cubic Ti4GaS8 (space group F-43m) | DFT (r2SCAN) | mean atomic volume: 19.1 Å³/atom
ZnBiAsO5 (space group P-1) | hybrid DFT (HSE06) | formation energy per atom: -1.40 eV per atom
D022 NbAl3 (space group I4/mmm) | PET-OMAD-S (machine-learned potential) | mean atomic volume: 15.7 Å³/atom
rhombohedral Ta3VCrN5 (space group R3m) | DFT (r2SCAN) | formation energy per atom: -1.00 eV per atom
CuZnHgBSe4 (space group I-4) | DFT (r2SCAN) | electron band mass: 0.09 mₑ
cubic RbF (space group Fm-3m), cell parameters taken from CsF | AM05 | calculated Eg (direct): 4.983 eV [measured: unstrained RbF (Fm-3m): band gap 10.4 eV]
tetragonal Fe4IrRhSi2 (space group P-4m2) | vdW-DF2 | magnetic moment: 1.21 μB per atom
monoclinic Ni2GeSi (space group P21/m), -1% (001) biaxial strain | LAK | D(E) averaged from about 0.2 eV below to about 0.2 eV above EF: 0.275 states/eV per atom
trigonal W2MoSiC4 (space group P3m1), ordered, space group P3m1, 20% unlike pairs | optB88-vdW | calculated band-gap energy: 0.00 eV
C18H12As4 (space group P-1) | optB88-vdW (remark: doubtful: the cells may differ in a second way, such as a distortion that only some of them made, so their differences needn't come from the stated change) | hole effective mass mh* harmonically averaged over directions: 0.769 mₑ
triclinic HfTi2Si3 (space group P-1) | PET-OMat-S (machine-learned potential) | VRH shear modulus G: 86.97 GPa | E_Hill: 218.0 GPa | configurational energy (C2 ordering taken as zero): -1.946 meV per atom | Poisson's ratio νH in the Hill approximation: 0.253 | polycrystalline P-wave velocity: 6.466 km/s | polycrystalline transverse sound velocity: 3.716 km/s
monoclinic Li2US3 (space group C2/m) | PBEsol+U | maximum spin magnetic moment on a single atom: 2.164 μ_B
hexagonal SrGa2As2 (space group P63/mmc) | PET-OMat-S (machine-learned potential) | bulk modulus K: 49 GPa
orthorhombic Fe3Mn2PdNi6 (space group Pmm2) | DFT (r2SCAN) | D(E) averaged from about 0.4 eV below to about 0.4 eV above EF: 0.677 states/eV per atom | spin polarization near the Fermi level: -46.13 % | maximum spin magnetic moment on a single atom: 3.336 μ_B
trigonal Cr4Mg2CAs (space group P-3m1) | AM05 | magnetic moment: 0.00 μB per atom
tetragonal Ag2CoSnS4 (space group I-4), -0.5% (001) biaxial strain | HSEsol | calculated band-gap energy: 1.80 eV
tetragonal Ta4Cr3 (space group I4/mmm) | DFT (r2SCAN) | D(E) averaged from about 0.2 eV below to about 0.2 eV above EF: 1.148 states/eV per atom
orthorhombic C4H16Cl6N2Pt (space group Immm), -1.6% [100] uniaxial strain | r²SCAN+D3(BJ) | calculated Eg (direct): 2.426 eV
rhombohedral Co2Ag2Cu (space group R3m) | DFT-PBEsol | formation energy per atom: 0.36 eV per atom
orthorhombic TiNi3Au2 (space group Cmmm), cell parameters taken from TiPd3Au2 | DFT (LDA) | D(E) averaged from about 0.2 eV below to about 0.2 eV above EF: 0.646 states/eV per atom
Mg2ZrRh4Ge (space group P4/mmm) | AM05 | D(E) averaged from about 0.2 eV below to about 0.2 eV above EF: 0.276 states/eV per atom
monoclinic SiBr4 (space group C2/c) | rev-vdW-DF2 | electron band mass: 0.62 mₑ
tetragonal Mg2HgZn2S5 (space group I-4m2) | DFT-PBEsol | calculated band-gap energy: 1.47 eV
orthorhombic MgHF (space group Pmn21) | G0W0+BSE | median photon energy hν for optical transitions: 8.481 eV
tetragonal TiNbV2Pd12 (space group I4/mmm) | DFT-PBEsol | formation energy per atom: -0.39 eV per atom
orthorhombic HfNi5 (space group Cmmm) | hybrid DFT (HSE06) | calculated band-gap energy: 0.00 eV
cubic In (space group Fm-3m) | DFT (r2SCAN) | ρ: 7.228 g/cm^3 | mean NN distance: 3.341 angstrom | cell parameter a: 4.725 angstrom | min. NN distance for In: 3.341 angstrom [measured: In (A6, I4/mmm): density 7.31 g/cm³ (298 K)]
TaNb4Ru5 (space group P2/m), +0.8% uniaxial strain along [001] | revTPSS | calculated band-gap energy: 0.00 eV
orthorhombic BiF3 (space group Cmcm) | G0W0+BSE | spectral reflectance at 589 nm: 10.56 % | refractive index at 589 nm: 1.963 [measured: BiF3 (cubic, Fm-3m): refractive index 1.74 (at 589 nm)]
Co3Sn2S2 (space group R-3m), -1% biaxial strain in the (10-10) plane | vdW-DF2 | D(E) averaged from about 0.2 eV below to about 0.2 eV above EF: 0.444 states/eV per atom | spin polarization near the Fermi level: 50.75 % | maximum spin magnetic moment on a single atom: 0.354 μ_B [measured: unstrained Co3Sn2S2 (rhombohedral shandite, R-3m): ordered moment 0.3 μB (for Co, earlier transport measurements as cited)]
rhombohedral BeZn4S3Se2 (space group R3m) | DFT (r2SCAN) | electron band mass: 0.19 mₑ
PbI2, sheet | WC | EA: 3.88 eV